First-principles data

We ran DFT (LDA) on TiO2 (space group P42/nmc) (remark: doubtful: the cell is unstable against strain in DFT) and found that its single-crystal elastic constant C11 is 350.7 GPa, its single-crystal elastic constant C12 is 328.1 GPa, its single-crystal elastic constant C13 is 79.80 GPa, its single-crystal elastic constant C33 is 257.3 GPa and its single-crystal elastic constant C44 is -135.5 GPa.
We ran SevenNet-0 (machine-learned potential) on rubidium cadmium fluoride (space group Pm-3m) (remark: without LO-TO splitting) and found that its highest Γ-point phonon frequency is 357 cm^-1.
We ran DFT-PBE on IrPt3Ni4Si8 (space group Pm) (+1.6% uniaxial strain along [100], other dimensions held) and found that its near-Fermi-level density of states (DOS, window half-width ≈ 0.4 eV) is 0.282 states/eV per atom.
We ran HSE06@PBE on GaNbC2 (space group P63mc) (+3% biaxial strain in the (11-20) plane) and found that its calculated minimum direct energy gap is 1.510 eV.
When MnP-type palladium monosilicide (space group Pnma) is calculated with DFT-PBEsol, the near-Fermi-level density of states (DOS, window half-width ≈ 0.2 eV) is 0.277 states/eV per atom.
We ran DFT-PBEsol on M'-type lutetium tantalate (-1% uniaxial strain along [010]) and found that its unit cell dimension a is 5.068 angstrom, its lattice constant b is 5.331 angstrom, its c-axis lattice parameter is 5.244 angstrom, its crystal density is 9.908 g cm⁻³, its average nearest-neighbor distance ⟨d_NN⟩ is 1.972 angstrom and its d_min(Lu–first shell) is 2.248 angstrom. In experiments on LuTaO4 (M'-type fergusonite, P2/a, P2/c), a = 5.237, b = 5.424, c = 5.058 Å (ceramic, P2/a setting, powder XRD, on the paper's own axes). In experiments on unstrained LuTaO4 (phase not stated), the density is 9.75 g/cm³.
When Y2CoSb2 (space group P63/mmc) is calculated with DFT-PBE, the unit cell dimension a is 4.442 angstrom and the c-axis lattice parameter is 14.20 angstrom.
When ordered BaZr0.5Ti0.5O3 (space group P4mm) is calculated with DFT-PBEsol, the V/N is 13.7 Å^3/atom.
We ran GFN1-xTB (tight binding) on InB5As6 (space group Amm2) (at 1.5 GPa) (remark: doubtful: it relaxed to a cell whose proportions differ from the given one's by over 8%) and found that its V/N is 16.7 Å^3/atom.
When ordered Mg0.5Cd0.25Zn0.25O (space group P4/mmm) is calculated with DFT-PBE, the V/N is 11.1 Å^3/atom.
We ran HSE06@PBE on ordered BaHf0.5Zr0.5O3 (space group P4/mmm) (-0.5% uniaxial strain along [110]) and found that its calculated minimum direct energy gap is 5.366 eV.
We ran SCAN on AuAg (space group P-6m2) and found that its near-Fermi-level density of states (DOS, window half-width ≈ 0.2 eV) is 0.281 states/eV per atom and its average v_F is 13.30 10⁵ m/s.
When BaSrTi2O6 (space group P4/mmm) (+3.6% biaxial strain in the (110) plane) is calculated with PET-OMat-S (machine-learned potential), the E_strained − E_unstrained is 28.74 meV atom⁻¹ and the average in-plane stress (tensile positive) is 9.398 GPa.
When ordered Sc0.5In0.5N (space group R-3m) (+1.2% uniaxial strain along [1-100]) is calculated with DFT-PBE (remark: without LO-TO splitting), the highest Γ-point phonon frequency is 559 cm^-1.
When ordered Mg0.75Cd0.25F2 (space group Cmmm) is calculated with DFT-PBEsol, the calculated minimum direct energy gap is 5.216 eV.
When Tl2Te5 (space group I4/m) is calculated with DFT (LDA), the shear modulus (VRH average) is 14.45 GPa, the E_VRH is 35.81 GPa, the single-crystal elastic constant C11 is 44.82 GPa, the single-crystal elastic constant C12 is 9.27 GPa, the single-crystal elastic constant C13 is 12.14 GPa and the single-crystal elastic constant C33 is 49.32 GPa.
We ran LAK on Au3Se2 (space group P-421m) and found that its near-Fermi-level density of states (DOS, window half-width ≈ 0.2 eV) is 0.758 states/eV per atom.
We ran DFT-PBEsol on HfSn (space group R-3m) and found that its near-Fermi-level density of states (DOS, window half-width ≈ 0.2 eV) is 0.729 states/eV per atom and its total-energy difference E − E_P213 is 118.6 meV atom⁻¹.
When ordered Al0.25Ga0.75Sb (space group Cm) is calculated with r2SCAN+D3(BJ), the calculated energy gap is 0.55 eV.
We ran r2SCAN+D3(BJ) on ZrGeTe4 (space group Cmc21) (-2.4% uniaxial strain along [001]) and found that its E_strained − E_unstrained is 3.778 meV atom⁻¹ and its uniaxial stress (+ tensile, − compressive) is -1.685 GPa.
When Mg2ZnO3 (space group P-3m1) (+1% uniaxial strain along [0001]) is calculated with revPBE+D3(BJ), the electron effective mass is 0.31 m_e.
When InScO3 (space group P63/mmc) (on the lattice of InGaO3) is calculated with DFT-HSE06, the calculated energy gap is 4.63 eV.
When AgCuSc2S4 (space group I-4) is calculated with DFT-PBEsol, the shear modulus (VRH average) is 9.43 GPa, the E_VRH is 27.11 GPa, the single-crystal elastic constant C11 is 78.27 GPa, the single-crystal elastic constant C12 is 62.85 GPa and the single-crystal elastic constant C13 is 69.92 GPa.
When CsCl-type VFe is calculated with SCAN (remark: doubtful), the net magnetization is 0.32 μB/atom. In experiments on it, the saturation moment per atom is 0.49 μB (CuZn type, 0 K, ordered state).